Computed values

compound, space group, system, functional, remark, result, lab value
TaTiMoP3, R3, -, DFT-r2SCAN, -, mean density of states in a window of roughly ±0.2 eV centred on EF 0.149 states/eV per atom, -
CoGe, P6/mmm, -, DFT-HSE06, -, mean density of states in a window of roughly ±0.2 eV centred on EF 0.230 states/eV per atom, -
Mn2Hg2STe3, R3m, -, TASK, -, mean density of states in a window of roughly ±0.2 eV centred on EF 0.039 states/eV per atom; spin polarization around the Fermi energy 47.70 %; largest local magnetic moment (spin contribution) 4.514 μ_B, -
PdSi (palladium monosilicide), Pm-3m, -, rev-vdW-DF2, -, mean density of states in a window of roughly ±0.2 eV centred on EF 0.385 states/eV per atom; average band velocity magnitude at EF 8.893 10⁵ m/s, -
TiPtNi2, Cmcm, -, LAK, -, mean density of states in a window of roughly ±0.2 eV centred on EF 0.281 states/eV per atom, -
MoB4, P63/mmc, -, DFT (LDA), -, mean density of states in a window of roughly ±0.2 eV centred on EF 0.128 states/eV per atom, -
Ta2CSi, Pmc21, -, DFT-PBEsol, -, mean density of states in a window of roughly ±0.2 eV centred on EF 0.314 states/eV per atom; modulus of rigidity (Hill average) 83.44 GPa; polycrystalline Young's modulus (Hill) 217.6 GPa; ν (Hill average) 0.304; vL (polycrystal) 4.928 km/s; transverse sound velocity vt of the polycrystalline aggregate 2.614 km/s, -
Li2Ni3Si, R-3m, -, mBEEF, -, mean density of states in a window of roughly ±0.2 eV centred on EF 0.414 states/eV per atom, -
LaYMo2B2N2, P4mm, -, revTPSS, -, mean density of states in a window of roughly ±0.2 eV centred on EF 0.232 states/eV per atom, -
L12 Ni3Ge, -, "biaxially strained by -4.5% in the (111) plane, cell otherwise fixed", LDA+SOC, "doubtful: the average over energy may be far from the value at the Fermi level itself, and can even change the other way", mean density of states in a window of roughly ±0.2 eV centred on EF 0.516 states/eV per atom, -
Mn3Ga2Al, Cmmm, sheared by +4.5% between the [010] and [001] axes, DFT-r2SCAN, -, mean density of states in a window of roughly ±0.2 eV centred on EF 0.455 states/eV per atom; spin polarization around the Fermi energy -34.51 %; largest local magnetic moment (spin contribution) 2.995 μ_B; ΔE vs. the undeformed cell 8.257 meV per atom; shearing stress 4.419 GPa, -
CeCuGe, P63/mmc, (0001) in-plane biaxial strain of -0.8%, DFT-r2SCAN, -, mean density of states in a window of roughly ±0.2 eV centred on EF 0.668 states/eV per atom; spin polarization around the Fermi energy 80.44 %; largest local magnetic moment (spin contribution) 0.963 μ_B; ΔE vs. the undeformed cell 1.435 meV per atom; avg. in-plane stress (+ = tension) -1.243 GPa, "unstrained CeCuGe (P63/mmc): ordered moment 1.11 μB (for Ce, 1.5 K, neutron powder diffraction)"
NbCr3, Immm, -, WC, -, mean density of states in a window of roughly ±0.2 eV centred on EF 0.611 states/eV per atom; average band velocity magnitude at EF 5.171 10⁵ m/s, -
VWSe3Te, P3m1, -, PBEsol+SOC, -, mean density of states in a window of roughly ±0.2 eV centred on EF 0.288 states/eV per atom; largest local magnetic moment (spin contribution) 0.774 μ_B; max. abs. orbital moment on a single atom 0.010 μ_B, -
HfPd3Au2, Cmmm, -, BEEF-vdW, -, mean density of states in a window of roughly ±0.2 eV centred on EF 0.318 states/eV per atom, -
W2Ru3Cu3, Amm2, -, DFT-r2SCAN, -, mean density of states in a window of roughly ±0.2 eV centred on EF 0.628 states/eV per atom, -